Calculated properties

Formula, Space group, System, Functional, Remark, Atomic volume [Å^3/atom], experimental value
neodymium monosulfide, Fm-3m, -2.4% strain applied along the [001] axis, PBEsol+U, -, 22.3, unstrained NdS (Fm-3m): volume 22.92 Å³/atom (diffraction)
Y2MnNiO6, P2_1/c, -, PBE+U, -, 11.2, -
PtRhAl4, P4/mmm, +1.5% strain applied along the [100] axis, PET-MAD-S 1.6 (machine-learned potential), -, 17.2, -
2H-elemental silicon, -, +2.4% strain applied along the [1-100] axis, CHGNet 0.3.0 (machine-learned potential), -, 20.7, unstrained Si (Fd-3m): volume 20.02 Å³/atom (diffraction)
RuNiCu4Al6, P2/m, -, SevenNet-0 (machine-learned potential), -, 13.8, -
Al4ZrC4, P-3m1, -, SevenNet-l3i5 (machine-learned potential), -, 12.0, -
rock-salt zinc monoxide, Fm-3m, -, PBE, -, 10.2, "ZnO (P63mc): volume 11.90 Å³/atom (293 K, diffraction)"
Hf3TiN4, Cmmm, +2% biaxial strain in the (100) plane, r²SCAN, -, 11.4, -
TaW3Si8, I4/mmm, +1% uniaxial strain along [001], PBE, -, 14.0, -
ordered Ge0.75Si0.25, P3m1, -, GFN1-xTB (tight binding), -, 23.7, -
cubic indium monophosphide, F-43m, -, PET-MAD-S 1.6 (machine-learned potential), -, 25.7, volume 25.41 Å³/atom (diffraction)
rock-salt yttrium monoantimonide, Fm-3m, -, AM05, -, 28.7, volume 29.28 Å³/atom (diffraction)
LiRhIn2, Fm-3m, -, vdW-DF, -, 18.5, -
BaAgAs, P6_3/mmc, (10-10)-plane biaxial strain: +1.5%, PBEsol, -, 27.5, unstrained BaAgAs (P63/mmc): volume 27.32 Å³/atom (diffraction)
cubic perovskite potassium trifluoronickelate, -, (001)-plane biaxial strain: +0.8%, RPBE, doubtful, 14.0, -
Pb2ZrSnO6, R3m, under 5 GPa, PET-OMAD-S (machine-learned potential), -, 13.6, -
CoCuAl, Imma, under 12 GPa, MACE-MPA-0 (machine-learned potential), -, 11.8, -
ReRh, P4/mmm, -, PET-OMAD-S (machine-learned potential), -, 13.9, -
Hf5SiN8, R-3m, -, PET-OMAD-S (machine-learned potential), -, 12.2, -
Pb5C4Ge, R3m, -, PET-MAD-S 1.6 (machine-learned potential), -, 21.2, -
AgCuO4, Imma, +1% strain applied along the [010] axis, PBE, -, 13.5, -
cubic antiperovskite Ca3PbO, -, under 1 GPa, PET-OMAD-S (machine-learned potential), -, 21.7, Ca3PbO (Pm-3m) at ambient pressure: volume 22.77 Å³/atom (diffraction)
PtPdGeSi, Pm, +0.8% uniaxial strain along [100], PET-OMat-S (machine-learned potential), -, 16.0, -
CsCl-type nickel monoaluminide, -, -, r²SCAN, -, 11.7, volume 11.96 Å³/atom (diffraction)
ordered PbTi0.5Zr0.5O3, Pmm2, -, MACE-MPA-0 (machine-learned potential), doubtful: it relaxed to a cell whose proportions differ from the given one's by over 8%, 14.7, -
ZnSnGe2O4, I4mm, -, rev-vdW-DF2, -, 14.9, -
ordered Sb2S1.5Te1.5, C2/m, (001)-plane biaxial strain: +2%, LDA, -, 28.9, -
CdSiN2, R3m, -, PET-OMat-S+D3(BJ) (machine-learned potential), -, 12.2, -
La2FeTiS6, Fm-3m, under 4.5 GPa, r²SCAN, -, 18.8, -
CuAu-I-type GaSb0.5As0.5, -, -, PBE, -, 27.1, -
ordered ZrSe1.5S0.5, Cm, (100)-plane biaxial strain: +1%, LDA, -, 23.2, -
Pb2FeBiO6, Fm-3m, -, PBEsol, not the ground state, 13.5, -